Ba$_2$YCu$_2$CoO$_7$ (#46) by DFT (r2SCAN) → net spin moment 0.01 μB/atom
MgCd2Te3 (Imm2) by DFT (r2SCAN) → formation energy -0.73 eV atom⁻¹
normal spinel magnesium aluminate by r2SCAN+U → bulk modulus B$_0$ 201 GPa; vs lab value: bulk modulus 197 GPa (spinel)
BaZr(BO$_3$)$_2$ (barium zirconium borate) (#167) by r2SCAN+rVV10 → net spin moment 0.00 μB/atom
LaTh3N4 (Cmmm) by Ziman's formula (on r2SCAN's electron-phonon coupling, with PBEsol's spin-orbit correction) → relative increase in electron-phonon resistivity with temperature at room temperature in r²SCAN (spin-orbit correction included, if any) 0.397 % per K
Al$_2$C$_4$As$_2$N$_2$H$_{16}$S$_7$ (#15) by r2SCAN+rVV10 → ρ$_{calc}$ 2.02 g/cm³, ΔE vs. competing phases 22 meV/atom, atomisation energy per atom 3.82 eV atom⁻¹
Sb$_3$AsTe$_3$ (#166), (0001) surface plane by r2SCAN+rVV10 → E$_{vac}$ − E$_F$ 4.31 eV
Cu2ZnGeSeS3 (Cm) by hybrid DFT (HSE06) → calculated min. direct gap 1.46 eV, ρ$_{calc}$ 4.65 g/cm³, ΔE vs. competing phases 11 meV/atom
Nb$_{12}$RhSn$_3$ (#47) by G0W0@r2SCAN → G0W0 electron lifetime at 2 eV 7.0 fs, G0W0 electron inelastic mean free path at 2 eV 2.9 nm, G0W0 electron inelastic mean free path at 5 eV 0.5 nm, G0W0 hole lifetime at 2 eV 4.4 fs, G0W0 hole inelastic mean free path at 2 eV 0.8 nm
CuGa$_3$P$_2$Se$_2$ (#42), (100) surface plane by r2SCAN+rVV10 → specific surface energy 0.77 J/m2
Ag$_2$CdGeS$_4$ (#33) by hybrid DFT (HSE06) → calculated min. direct gap 2.02 eV, ρ$_{calc}$ 4.71 g/cm³, ΔE vs. competing phases -16 meV/atom; vs lab value: band gap 2.32 eV (UV/vis/NIR diffuse reflectance), density 4.827 g/cm³ (orthorhombic, Pna2_1, X-ray density)
Ba3NiTa2O9 (P-3m1) by DFT (r2SCAN) → bulk modulus B$_0$ 154 GPa
AgMg$_2$AlTe$_4$ (#82) by hybrid DFT (HSE06) → calculated band gap 2.51 eV
Cd$_3$Te$_2$Se (#9) by DFT (r2SCAN) → calculated min. direct gap 1.04 eV
CsSnS$_3$ (#2) by rev-vdW-DF2 → ρ$_{calc}$ 3.81 g/cm³, ΔE vs. competing phases -11 meV/atom; vs lab value: density 3.78 g/cm³ (triclinic, single crystal, calculated from X-ray cell)
V$_2$NH (#166) by DFT (r2SCAN) → ρ$_{calc}$ 6.06 g/cm³, ΔE vs. competing phases -3 meV/atom, atomisation energy per atom 4.96 eV atom⁻¹, DOS at E$_F$ 0.43 per eV per atom